compound & symmetry & case & lab value & functional & remark & result \\
\hline
SnSi7 & R3m & - & - & r²SCAN & - & lowest optical phonon at the zone centre (negative if imaginary) 64.85 cm⁻¹ \\
HfWO$_{4}$ & Pc, no. 7 & - & - & SevenNet-l3i5 (machine-learned potential) & - & lowest optical phonon at the zone centre (negative if imaginary) 86.95 cm⁻¹ \\
HfO2 & Pca21 & - & HfO2 (phase not stated): electronic permittivity 4 (refractive index squared), refractive index 1.95 (infrared) & GGA-PBEsol & - & lowest optical phonon at the zone centre (negative if imaginary) 123.7 cm⁻¹; mean electronic relative permittivity 5.074; long-wavelength refractive index (mean over directions) 2.252 \\
WSe$_{2}$ (tungsten(IV) selenide) & - & 2D sheet, biaxially strained in plane by +2% & - & GGA-PBE & - & lowest optical phonon at the zone centre (negative if imaginary) 166.0 cm⁻¹ \\
Ge$_{3}$STe$_{2}$ & P-3m1, no. 164 & - & - & PET-OMAD-S (machine-learned potential) & - & lowest optical phonon at the zone centre (negative if imaginary) -91.74 cm⁻¹ \\
W$_{3}$MoSi$_{8}$ & P2/m, no. 10 & - & - & PET-OMAD-S (machine-learned potential) & - & lowest optical phonon at the zone centre (negative if imaginary) 144.2 cm⁻¹ \\
Al$_{2}$AsSb & R3m, no. 160 & +2.4% biaxial strain in (10-10), no Poisson relaxation & - & SevenNet-0 (machine-learned potential) & - & lowest optical phonon at the zone centre (negative if imaginary) 65.50 cm⁻¹ \\
ZrTaC$_{2}$ & P4/mmm, no. 123 & - & - & PET-MAD-S 1.6 (machine-learned potential) & - & lowest optical phonon at the zone centre (negative if imaginary) 155.5 cm⁻¹ \\
Si$_{2}$N$_{2}$O (disilicon dinitride oxide) & Cmc2$_{1}$, no. 36 & +2.4% uniaxial deformation along [010], cell otherwise fixed & unstrained Si2N2O (Cmc21): refractive index 1.855 (at 589 nm, middle principal value) & GGA-PBE & - & lowest optical phonon at the zone centre (negative if imaginary) 169.8 cm⁻¹; mean electronic relative permittivity 3.364; long-wavelength refractive index (mean over directions) 1.834 \\
Cu3Au-type PtNi$_{3}$ & - & - & - & EAM (force field) & - & lowest optical phonon at the zone centre (negative if imaginary) 153.7 cm⁻¹ \\
cubic caesium hexafluoroaluminate & Fm-3m, no. 225 & +2% uniaxial deformation along [111], cell otherwise fixed & - & GGA-PBEsol & - & lowest optical phonon at the zone centre (negative if imaginary) -46.01 cm⁻¹; mean electronic relative permittivity 2.308; long-wavelength refractive index (mean over directions) 1.519; birefringence (extraordinary less ordinary index) -0.003 \\
Al2PAs & R3m & -1.2% biaxial strain in the (0001) plane & - & GGA-PBE & - & lowest optical phonon at the zone centre (negative if imaginary) 91.23 cm⁻¹ \\
CdAl$_{2}$SnO$_{6}$ & P-3m1, no. 164 & under biaxial strain of -1.5% in the (0001) plane & - & r2SCAN+D3(BJ) & - & lowest optical phonon at the zone centre (negative if imaginary) 53.49 cm⁻¹ \\
ScLaAl$_{2}$O$_{6}$ & P-3m1, no. 164 & - & - & r²SCAN & - & lowest optical phonon at the zone centre (negative if imaginary) 109.8 cm⁻¹ \\
BaPbHf$_{2}$O$_{6}$ & P4/mmm, no. 123 & under biaxial strain of -4.5% in the (001) plane & - & MACE-MPA-0 (machine-learned potential) & - & lowest optical phonon at the zone centre (negative if imaginary) -129.3 cm⁻¹ \\
InGaAlP$_{3}$ & Imm2, no. 44 & +2% biaxial strain in (001), no Poisson relaxation & - & GGA-PBE & - & lowest optical phonon at the zone centre (negative if imaginary) 76.91 cm⁻¹ \\
Cd3Se2Te & P3m1 & +2% biaxial strain in the (0001) plane & - & LDA & - & lowest optical phonon at the zone centre (negative if imaginary) 27.99 cm⁻¹ \\
TiSi (titanium monosilicide) & Cmmm, no. 65 & uniaxially strained by +1.5% along [001] & - & GGA-PBE & - & lowest optical phonon at the zone centre (negative if imaginary) 121.8 cm⁻¹ \\
HfVO$_{4}$ & I-4m2, no. 119 & - & - & MACE-MPA-0 (machine-learned potential) & - & lowest optical phonon at the zone centre (negative if imaginary) -172.9 cm⁻¹ \\
beta-lithium aluminide & - & - & - & r²SCAN & - & lowest optical phonon at the zone centre (negative if imaginary) 274.2 cm⁻¹ \\
AgAu$_{2}$ & Immm, no. 71 & under biaxial strain of -4.5% in the (001) plane & - & PET-OMat-S (machine-learned potential) & - & lowest optical phonon at the zone centre (negative if imaginary) 66.40 cm⁻¹ \\
cubic BaTiO3 & Pm-3m & -2.4% uniaxial strain along [110] & - & rigid-ion Morse (force field) & - & lowest optical phonon at the zone centre (negative if imaginary) 188.6 cm⁻¹ \\
Au2InScF6 & Fm-3m & - & - & PET-MAD-S 1.6 (machine-learned potential) & - & lowest optical phonon at the zone centre (negative if imaginary) -55.46 cm⁻¹ \\
Ga$_{5}$AlSb$_{6}$ & C222, no. 21 & - & - & PET-MAD-S 1.6 (machine-learned potential) & - & lowest optical phonon at the zone centre (negative if imaginary) 55.39 cm⁻¹ \\
KInSe$_{2}$ & P-4m2, no. 115 & - & - & optB88-vdW & - & lowest optical phonon at the zone centre (negative if imaginary) 39.17 cm⁻¹ \\
BN (boron nitride) & P-6m2, no. 187 & uniaxially strained by -1.5% along [11-20] & - & rev-vdW-DF2 & - & lowest optical phonon at the zone centre (negative if imaginary) 44.46 cm⁻¹ \\
Ge (germanium) & - & 2D sheet & - & RPBE & - & lowest optical phonon at the zone centre (negative if imaginary) -134.9 cm⁻¹ \\
PtAgNiAl & Pmmm, no. 47 & - & - & EAM (force field) & doubtful: it relaxed to a cell whose proportions differ from the given one's by over 8% & lowest optical phonon at the zone centre (negative if imaginary) 106.5 cm⁻¹ \\
GeTi$_{3}$O$_{8}$ & Cmmm, no. 65 & - & - & GGA-PBEsol & - & lowest optical phonon at the zone centre (negative if imaginary) -108.4 cm⁻¹; mean electronic relative permittivity 7.020 \\
BAlSb$_{2}$ & P-4m2, no. 115 & uniaxially strained by -1.2% along [110] & - & GGA-PBE & - & lowest optical phonon at the zone centre (negative if imaginary) 71.45 cm⁻¹ \\
InTe (indium(II) telluride) & P6$_{3}$/mmc, no. 194 & - & - & PBEsol+D3 & - & lowest optical phonon at the zone centre (negative if imaginary) 18.37 cm⁻¹ \\
InGa2AlS6 & R3 & - & - & SevenNet-l3i5 (machine-learned potential) & - & lowest optical phonon at the zone centre (negative if imaginary) 49.33 cm⁻¹ \\